Calculated properties

crystal & symmetry & case & theory & remark & result & experimental value \\
\hline
Tl2SrNpF8 & Pmmm & - & r2SCAN+U & - & total magnetic moment per atom 0.25 μB/atom & - \\
La5Ru2In & I4/mcm & - & r2SCAN & - & N_5d(E$_{F}$) of La in states/(eV·La atom) 0.97; N_4f(E$_{F}$) of La in states/(eV·La atom) 0.099; N_4d(E$_{F}$) of Ru in states/(eV·Ru atom) 0.33; N_5s(E$_{F}$) of In in states/(eV·In atom) 0.031; N_5p(E$_{F}$) of In in states/(eV·In atom) 0.61 & - \\
BiBaK$_{2}$H & P4/mmm & - & r2SCAN+rVV10 & - & V/N 31.7 A^3/atom & - \\
Sc$_{6}$C$_{2}$AsSe$_{3}$ & C2/m & - & r2SCAN & - & theoretical band gap E$_{g}$ 0.00 eV & - \\
GaNi$_{6}$La$_{2}$Si & C2/m & - & r2SCAN & - & Drude plasma frequency 2.68 eV; r.m.s. Fermi speed 2.59 ×10⁵ m/s; bulk resistivity × electron mean free path 19.3 ×10⁻¹⁶ Ω m²; minimum unscreened plasma frequency 2.52 eV; ω$_{p}$,max 2.97 eV; electrical resistivity times electron mean free path (ρ·λ) for transport along the best axis 16.4 ×10⁻¹⁶ Ω m² & - \\
MoSe$_{2}$ & P$\bar{6}$m2 & - & r2SCAN+rVV10 & elastically unstable & single-crystal elastic constant C11 169 GPa; single-crystal elastic constant C12 40.2 GPa; single-crystal elastic constant C13 5.6 GPa; single-crystal elastic constant C33 34.7 GPa; single-crystal elastic constant C44 -7.5 GPa & - \\
InZn$_{2}$NaCl$_{6}$ & C2/c & - & r2SCAN+rVV10 & - & DOS-weighted average of E − E$_{VBM}$ over occupied Cl 3p states -2.95 eV & - \\
PaCuBi$_{2}$S$_{6}$ & R3 & - & r2SCAN + spin-orbit coupling & - & spin splitting of the valence band 28 meV; spin-splitting energy ΔE (CB) 300 meV; conduction-band spin-splitting constant α 1.2 eV Å & - \\
Cr$_{6}$SrS$_{8}$ & R$\bar{3}$ & - & r2SCAN & - & shortest Cr–S distance 2.33 Å; shortest Sr–S distance 2.91 Å & - \\
Rh$_{2}$Y$_{3}$Si$_{3}$ & Cmcm & - & r2SCAN & - & single-crystal elastic constant C44 64.7 GPa; single-crystal elastic constant C55 74.0 GPa; single-crystal elastic constant C66 86.6 GPa & - \\
NiLaB$_{3}$O$_{7}$ & Cmme & - & HSE06 & - & theoretical band gap E$_{g}$ 5.12 eV & - \\
In$_{2}$Cs$_{8}$O$_{7}$ & P2$_{1}$/c & - & r2SCAN+rVV10 & - & occupation n_2p per O atom 5.2; DOS-weighted average of E − E$_{VBM}$ over occupied O 2p states -0.71 eV & - \\
NaCu2AsSe4 & I-42m & - & HSE06 & - & theoretical minimum direct band gap 1.25 eV; theoretical band gap with SOC 1.22 eV & - \\
Cu$_{2}$SiS$_{3}$ & Imm2 & - & r2SCAN shifted to the HSE06 gap & - & static refractive index n(0) 2.75; ion-clamped dielectric constant 7.55; optical constant n at 589 nm 3.05; optical birefringence (λ → ∞) 0.038; birefringence at 589 nm 0.301; optical absorption edge at 1 μm⁻¹ (direct transitions only) 1.37 eV & - \\
Y5SiTe4 & I4/m & - & r2SCAN+rVV10 & - & unscreened Drude plasma energy 3.84 eV; smallest eigenvalue of the unscreened plasma frequency tensor 3.52 eV; lowest-energy plasmon 1.49 eV; width Δ(ħω) of the transparency band above the plasmon 0.00 eV; solar absorptivity of the opaque material 60 %; luminous transmittance T$_{lum}$ for a 10 nm thin film 51 % & - \\
PtKCl$_{6}$ & C2/c & - & r2SCAN+rVV10 & - & mean Bader effective charge Q$_{B}$ of K 0.88 e; mean Bader effective charge Q$_{B}$ of Pt 1.11 e; mean Bader effective charge Q$_{B}$ of Cl -0.33 e & - \\
FeZrAs$_{2}$ & P4/nmm & - & r2SCAN & - & largest sphere-integrated spin magnetisation 2.83 μB & - \\
NbCrBa$_{2}$O$_{6}$ & Fm$\bar{3}$m & - & r2SCAN+U & - & shear modulus G 110 GPa; modulus of elasticity 271 GPa; Poisson's coefficient ν 0.23; ρ 6.54 g/cm^3; bulk modulus 170 GPa; universal anisotropy 0.01 & - \\
IrKIO$_{6}$ & P312 & - & r2SCAN & - & effective mass of conduction electrons within the a–b plane 5.0 m0 & - \\
tetragonal WB & - & - & r2SCAN & - & shear modulus G 221 GPa; modulus of elasticity 550 GPa; Poisson's coefficient ν 0.25; ρ 15.6 g/cm^3; bulk modulus 362 GPa; universal anisotropy 0.14 & density 16 g/cm³ (tetragonal, X-ray density), bulk modulus 381 GPa (powder, radial X-ray diffraction in a diamond anvil cell to 36 GPa); WB (β, orthorhombic Bf CrB-type, Cmcm): Young's modulus 608 GPa \\
IrYGe & Pnma & 193Ir nuclear gamma resonance (NGR) spectrum & r2SCAN & - & Ir isomer shift relative to Ir metal -0.03 mm/s & - \\
RuSiP$_{3}$O$_{11}$ & R$\bar{3}$c & - & HSE06 & - & theoretical band gap E$_{g}$ 2.49 eV & - \\
In$_{3}$Pt$_{12}$Rh & P4/mmm & - & r2SCAN & - & J$_{s}$ 0.11 T; electron spin polarisation at ε$_{F}$ -6 % & - \\
IrNaK$_{2}$H$_{6}$ & Fm$\bar{3}$m & - & r2SCAN + spin-orbit coupling & - & split-off energy Δ$_{so}$ 0.62 eV; spin splitting of the valence band 0.00 meV; α (VB spin splitting) 0.00 eV Å; spin-splitting energy ΔE (CB) 0.00 meV; conduction-band spin-splitting constant α 0.00 eV Å & - \\